Task: estimate the MS2 result for Nd₂Te₃ (neodymium sesquitelluride) (space group Pnma).
Answer: lattice constant a 12.265 Å, lattice constant b 4.391 Å and lattice constant c 11.832 Å
In experiments on Nd2Te3 (Pnma), a = 12.186, b = 4.387, c = 11.869 Å (153 K, diffraction, on the paper's own axes).

Q: What does r²SCANh give for beta-germanium(IV) sulfide (space group P2₁/c) (geometry from r2SCAN plus rVV10 nonlocal correlation)?
A: The calculated band gap is 3.4 eV.
In experiments on GeS2 (amorphous, glass), the optical gap is 3.2 eV (approximate).

Task: estimate the r²SCAN+rVV10 result for KEuGeS4 (space group P21).
Answer: cohesive energy 4.13 eV per atom

Q: What does B3LYP give for HoAu₂ (space group I4/mmm)?
A: The volume is 22 Å³/atom.
As measured, it has a volume of 20.15 Å³/atom (diffraction).

Task: estimate the r²SCAN+rVV10 result for 1T-vanadium diselenide (space group P-3m1).
Answer: net magnetic moment 0.4 μB/atom

Task: estimate the LAK result for HgF2 (space group Fm-3m).
Answer: calculated band gap 1.6 eV

Q: What does r²SCAN give for alpha-CsCl (space group Pm-3m)?
A: The volume is 36 Å³/atom.
When it is measured, the volume is 35.04 Å³/atom (diffraction).

Q: What does r²SCAN0 give for B6P (space group R-3m)?
A: The formation energy is -0.3 eV/atom.
In the lab, it shows a formation enthalpy of -129.7 kJ/mol (298 K, from white phosphorus; uncertainty up to 25 kcal/mol; assumed Debye temperature used, vapour equilibrium).

Task: estimate the MS2 result for CsH₂PO₄ (CDP) (space group P2₁/m).
Answer: volume 15 Å³/atom
Experimentally, CsH2PO4 (P21/m) has a volume of 14.67 Å³/atom (diffraction).

Q: What does optB88-vdW give for MnP-type PdGe (space group Pnma)?
A: The volume is 17 Å³/atom.
In experiments on it, the volume is 15.75 Å³/atom (diffraction).

Task: estimate the vdW-DF-cx result for CsSnI₃ (cesium tin triiodide) (space group Pnma) (remark: it relaxed far from the starting structure).
Answer: formation energy -1.0 eV/atom

Task: estimate the LDA result for NaCl-type lanthanum monoselenide.
Answer: formation energy -2.1 eV/atom
In experiments on it, the formation enthalpy is -398.5 kJ/mol (298.15 K, derived from measured atomisation enthalpy, Knudsen effusion mass spectrometry).

Task: estimate the QSGW result for Cs2NaBiCl6 (space group Fm-3m) (on the r2SCAN+rVV10 structure).
Answer: calculated least direct gap 7.16 eV

Task: estimate the HSE06+D3 result for alpha-FeP4 (space group P21/c).
Answer: lattice constant a 4.550 Å, lattice constant b 13.408 Å, lattice constant c 6.881 Å and cell angle β 101.51 degrees

Q: What does B3LYP give for antifluorite lithium sulphide (space group Fm-3m)?
A: The lattice constant a is 5.721 Å.
In experiments on it, a = 5.7 Å (fluorite).

Task: estimate the r²SCAN result for LuSi (space group Cmcm).
Answer: volume 20 Å³/atom

Q: What does vdW-DF2 give for O'3-sodium nickelate (space group C2/m)?
A: The lattice constant a is 5.584 Å, the lattice constant b is 2.911 Å, the lattice constant c is 5.673 Å and the cell angle β is 111.90 degrees.
Measurements on it find a = 5.321, b = 2.844, c = 5.582 Å (powder diffraction, on the paper's own axes).

Task: estimate the r²SCANh result for Ag₈SnSe₆ (space group Pmn2₁) (r2SCAN-optimized structure) (remark: it relaxed far from the starting structure).
Answer: calculated least direct gap 0.89 eV
Experimentally, it has a band gap of 0.8 eV (powder, optical absorption).

Q: What does PBEsol give for InP (indium(III) phosphide)?
A: The longitudinal speed of sound is 4.80 km/s, the transverse speed of sound is 2.60 km/s and the Debye temperature is 291 K.
Experimentally, InP (F-43m) has a longitudinal speed of sound of 5.13 km/s (zincblende, 300 K), a transverse speed of sound of 3.103 km/s (zincblende, 300 K, one of two shear modes) and a Debye temperature of 321 K (zincblende, 300 K).

Task: estimate the r²SCANh result for CuHg(SeO3)2 (space group P21/c).
Answer: formation energy -0.8 eV/atom

Task: estimate the BEEF-vdW result for LiF (space group Fm-3m).
Answer: lattice constant a 4.087 Å
In experiments on it, a = 4.026 Å.

Task: estimate the MS2 result for L12 Mn₃Ir.
Answer: net magnetic moment 0.4 μB/atom

Q: What does r²SCANh give for monoclinic cerium orthophosphate?
A: The calculated least direct gap is 2.97 eV.

Task: estimate the RPA result for α-tungsten monoboride (space group I4₁/amd) (r2SCAN-optimized structure).
Answer: bulk modulus 359 GPa
Measurements on it find a bulk modulus of 381 GPa (powder, radial X-ray diffraction in a diamond anvil cell to 36 GPa).

Task: estimate the MS2 result for FeB-type manganese monoboride (space group Pnma).
Answer: spin moment of Mn 1.89 μB

Task: estimate the r²SCAN0 result for ZnO (zinc(II) oxide) (remark: the highest of several in any direction).
Answer: LO phonon at Γ 611 cm⁻¹
When it is measured, the zone-centre LO phonon is 580 cm⁻¹ (wurtzite, A1, bulk).

Q: What does r²SCAN+D3 give for MoSi2-type OsAl₂?
A: The formation energy is -0.6 eV/atom.

Q: What does optB88-vdW give for L21 Ni₂MnGa?
A: The lattice constant a is 5.796 Å.
Measurements on Ni2MnGa (Fm-3m) find a = 5.825 Å (cubic L2_1 Heusler austenite, powder, neutron diffraction).

Q: What does r²SCAN+D4 give for hcp cadmium metal (space group P6₃/mmc)?
A: The elastic constant C33 is 43.2 GPa, the elastic constant C44 is 17.8 GPa and the elastic constant C66 is 42.0 GPa.
Measurements on it find a C33 of 50.9 GPa (at 300 K, by ultrasonic pulse-echo, on a single crystal), a C44 of 20.3 GPa (single crystal, 298 K, adiabatic) and a C66 of 37.6 GPa (hcp, 293 K).

Q: What does r²SCAN0 give for LiInS₂ (lithium indium sulfide) (space group Pna2₁)?
A: The lattice constant a is 6.904 Å, the lattice constant b is 8.071 Å and the lattice constant c is 6.492 Å.
When it is measured, a = 6.874, b = 8.033, c = 6.462 Å (orthorhombic wurtzite-type (beta-NaFeO2 type), Pna21 setting, X-ray diffraction, on the paper's own axes).

Q: What does OFR2 give for Ag₇PbP₃S₁₂ (space group P2₁/c)?
A: The volume is 21 Å³/atom.
In experiments on Ag7PbP3S12 (P21/c), the volume is 21.37 Å³/atom (293 K, diffraction).

Task: estimate the PBEsol+U, on the crystal relaxed again in that, with a U of 6.2 eV on Ni and 6.2 eV on W result for wolframite nickel(II) tungstate (remark: the highest of several in any direction).
Answer: LO phonon at Γ 885 cm⁻¹